Computed values

DFT-r2SCAN gives Yb2NiCdSn2 in Pmc2_1 a volume of 22.8 Å³ per atom.

r2SCAN+rVV10 predicts that Cs2WO4 (cesium tungstate) in Fmm2 has a volume of 22.6 Å³ per atom.

DFT-r2SCAN predicts that ZrTaN2 in R-3m has a volume of 11.3 Å³ per atom.

HSEsol gives Be2B2O5 in P2_1 a volume of 7.0 Å³ per atom.

r2SCAN+rVV10 gives AcI3 (actinium triiodide) in P6_3/mmc a volume of 53.0 Å³ per atom.

r2SCANh gives Ni7MnO8 in Fm-3m a volume of 9.2 Å³ per atom.

DFT-r2SCAN predicts that MnGa4Al in I4/mcm has a volume of 16.6 Å³ per atom.

DFT-r2SCAN predicts that TaIr7 in P4/mmm has a volume of 14.5 Å³ per atom.

DFT-r2SCAN predicts that Ca2LaCu4O8 in P2/c has a volume of 12.7 Å³ per atom.

DFT-r2SCAN gives TcAl6 in Cmcm a volume of 15.9 Å³ per atom.

DFT-HSE06 predicts that Y3Si6N11 in P4bm has a volume of 11.8 Å³ per atom.

DFT-HSE06 predicts that K2TaNbO6 in P4mm has a volume of 12.8 Å³ per atom.

DFT-r2SCAN predicts that ThMo2O8 (thorium molybdate) in P4/mcc has a volume of 18.6 Å³ per atom. Experimentally, ThMo2O8 (Pbca) has a volume of 16.53 Å³/atom (diffraction).

DFT-r2SCAN predicts that IrCu3 in Pnma has a volume of 12.3 Å³ per atom.

r2SCANh gives La7Cu8RhO16 in P-1 a volume of 17.1 Å³ per atom.

r2SCAN+D4 gives Li2TiN2 in P-3m1 a volume of 8.6 Å³ per atom.

DFT-r2SCAN gives La2Hf3O9 in C2/c a volume of 14.4 Å³ per atom.

DFT-r2SCAN gives Fe5Ga in Cmmm a volume of 12.1 Å³ per atom.

DFT-r2SCAN predicts that Na2CeO3 (sodium cerate) in C2/c has a volume of 14.2 Å³ per atom.

HSE06+D3 gives Cs2MgGeTe4 in I-42m a volume of 35.3 Å³ per atom.

r2SCAN+U+rVV10 gives Cr(HF2)3 in R-3 a volume of 10.6 Å³ per atom.

r2SCAN+rVV10 predicts that LaSCl (lanthanum sulfide chloride) in P2_1/c has a volume of 28.5 Å³ per atom. Experimentally, LaSCl (Pbcm) has a volume of 28.01 Å³/atom (diffraction).

DFT-HSE06 predicts that Ba2PtO3 in Immm has a volume of 17.5 Å³ per atom.

r2SCAN+rVV10 predicts that SrCdSiS4 in I-4 has a volume of 23.4 Å³ per atom.

DFT-r2SCAN predicts that Na9CaZr24N36 in Pm has a volume of 13.4 Å³ per atom.

DFT-HSE06 predicts that CuZnTiO4 in P4_122 has a volume of 10.8 Å³ per atom.

DFT-r2SCAN gives Sr15Ti16GeO48 in Fmm2 a volume of 12.0 Å³ per atom.

DFT-r2SCAN gives Ti3C in Immm a volume of 14.6 Å³ per atom.

r2SCAN+rVV10 predicts that BiSi3Te6 in C2/m has a volume of 33.3 Å³ per atom.

r2SCAN+rVV10 gives HgBe2Te3 in Pmn2_1 a volume of 25.9 Å³ per atom.

DFT-HSE06 predicts that LiCuHf2N2Se2 in P2/m has a volume of 15.2 Å³ per atom.

r2SCANh gives In3Ga27Rh2O48 in P1 a volume of 10.7 Å³ per atom.